Simulation summary

formula & symmetry & case & method & remark & bulk modulus [GPa] & observed \\
\hline
Mg4SeSTe2 & Aem2 & - & PET-MAD-S 1.6+D3(BJ) (machine-learned potential) & - & 45 & - \\
Hf2V2C3N & R-3m & - & GGA-PBEsol & - & 280 & - \\
Hg₂SnSiP₄ & Ama2, orthorhombic & - & PET-MAD-S 1.6+D3(BJ) (machine-learned potential) & - & 71 & - \\
TiNb₂Pb & P4₂/mmc, tetragonal & - & HSE & doubtful: the cell is unstable against strain in DFT & 150 & - \\
MgTe & R3m, rhombohedral & - & PBE0-1/3 & - & 38 & - \\
MnRhNiZn & Pmmm, orthorhombic & - & SevenNet-0 (machine-learned potential) & - & 141 & - \\
Pb₂NbIrO₆ & Fm3̄m, cubic & - & DFT-LDA & - & 220 & - \\
Pt2Si & I4/mmm & - & r²SCAN & - & 228 & - \\
AuPdNiGa & Pmmm, orthorhombic & - & GGA-PBEsol & doubtful: it relaxed to a cell whose proportions differ from the given one's by over 8% & 185 & - \\
Hf₃Zr₃FeBi₂ & P6̄2m, hexagonal & - & SevenNet-l3i5 (machine-learned potential) & - & 112 & - \\
V2PdAg & P4/mmm & - & PET-OMat-S (machine-learned potential) & - & 156 & - \\
Ca₂SiTe₄ & Imma, orthorhombic & Imma-ordered, unlike-pair fraction 62% & MACE-MPA-0 (machine-learned potential) & - & 33 & - \\
K₂NbVS₄ & P6̄m2, hexagonal & - & GGA-PBEsol & - & 77 & - \\
TaCo₅ & P6̄2m, hexagonal & - & SevenNet-l3i5 (machine-learned potential) & - & 196 & - \\
Hf₃Ru₂Ni & I4/mmm, tetragonal & I4/mmm-ordered, unlike-pair fraction 67% & GGA-PBEsol & - & 194 & - \\
Cd₄MgSTe₄ & R3m, rhombohedral & - & GGA-PBEsol & - & 42 & - \\
CO₂ & P4₂/mnm, tetragonal & - & PBEsol+D3 & - & 12 & CO2 (I, Pa-3): bulk modulus = 6.1 GPa \\
Sc3BiSe2 & Immm & - & PET-OMAD-S (machine-learned potential) & - & 75 & - \\
UAsS & P4/nmm & - & r²SCAN & doubtful & 86 & bulk modulus = 105 GPa (high-pressure energy-dispersive X-ray diffraction) \\
MgHg₂ZnSe₄ & Aem2, orthorhombic & - & MACE-MPA-0 (machine-learned potential) & - & 44 & - \\
InAlTeSe₂ & Cm, monoclinic & - & r2SCAN+D3(BJ) & - & 31 & - \\
Mg₄STe₃ & P3m1, trigonal & - & r²SCAN & - & 41 & - \\
Ti₂MoCo₆Ni₃ & R3m, rhombohedral & - & GGA-PBEsol & - & 248 & - \\
Zn₅CrNi₂O₈ & P4/mmm, tetragonal & - & GGA-PBEsol & - & 185 & - \\